Computed values

AM05 gives RbK₄CuBi₂ (R3̄m, no. 166) a volume of 38.5 Å³ per atom.
r²SCAN gives Cu₂CdGeSe₂Te₂ (C2, no. 5) a volume of 25.8 Å³ per atom.
CHGNet 0.3.0 (machine-learned potential) gives Ti6Y2N (P-3m1) (at 1.5 GPa) a volume of 18.0 Å³ per atom.
Experiment gives BaRuO3 (R-3m) a volume of 13.78 Å³/atom (diffraction). SevenNet-0 (machine-learned potential) predicts that nine-layer rhombohedral BaRuO₃ has a volume of 14.4 Å³ per atom.
EAM (force field) gives Pt3Al5 (Cmmm) (remark: doubtful: it relaxed to a cell whose proportions differ from the given one's by over 8%) a volume of 15.3 Å³ per atom.
r²SCAN gives SnGeSc₄S₈ (R3m, no. 160) a volume of 23.4 Å³ per atom.
r2SCAN+D3(BJ) predicts that Hf₂SnS₅Se (P3m1, no. 156) (-1.5% biaxial strain in the (0001) plane) has a volume of 22.4 Å³ per atom.
GGA-PBEsol gives Ag₃Al₅ (Cm, no. 8) (+2% biaxial strain in the (001) plane) a volume of 16.5 Å³ per atom.
PET-OMat-S (machine-learned potential) predicts that VCrNi12In2 (I4/mmm) has a volume of 12.0 Å³ per atom.
r²SCAN gives AgIn₂AsS₄ (Pmn2₁, no. 31) a volume of 24.4 Å³ per atom.
HSE gives Mg₃PtPd₈ (R3̄m, no. 166) a volume of 17.0 Å³ per atom.
HSE gives OsRuRh₈ (P2/m, no. 10) (-3% biaxial strain in the (100) plane) a volume of 12.9 Å³ per atom.
SevenNet-l3i5 (machine-learned potential) gives V11Mo (Immm) a volume of 13.6 Å³ per atom.
In the lab, WS2 (R3m) shows a volume of 17.74 Å³/atom (diffraction). PET-MAD-S 1.6+D3(BJ) (machine-learned potential) gives 3R-WS₂ (R3m, no. 160) a volume of 17.9 Å³ per atom.
HSE predicts that Cs2AuH5 (I4mm) has a volume of 23.6 Å³ per atom.
r²SCAN gives SnSeO₅ (C2/c, no. 15) (at 3 GPa) a volume of 13.7 Å³ per atom.
r²SCAN gives CdZnTe₂ (Pna2₁, no. 33) (-2.4% uniaxial strain along [001]) a volume of 31.4 Å³ per atom.
GGA-PBEsol predicts that TiNi4Al5 (P4/mmm) (+2% biaxial strain in the (001) plane) has a volume of 12.8 Å³ per atom.
Measurements on TaIr (Pmma) find a volume of 15.47 Å³/atom (diffraction). r²SCAN gives TaIr (Pm3̄m, no. 221) a volume of 16.3 Å³ per atom.
GGA-PBEsol gives PSeO (I4/mmm, no. 139) a volume of 14.6 Å³ per atom.
GGA-PBEsol predicts that Sr₂LuFeO₆ (Fm3̄m, no. 225) (remark: not the ground state) has a volume of 12.5 Å³ per atom.
r²SCAN predicts that Ga₄NP₂As (Pm, no. 6) has a volume of 18.3 Å³ per atom.
r²SCAN predicts that Mg₄CdHgZn₂Se₈ (Pm, no. 6) has a volume of 26.1 Å³ per atom.
GGA-PBEsol gives NbMo (C2/m, no. 12) a volume of 16.3 Å³ per atom.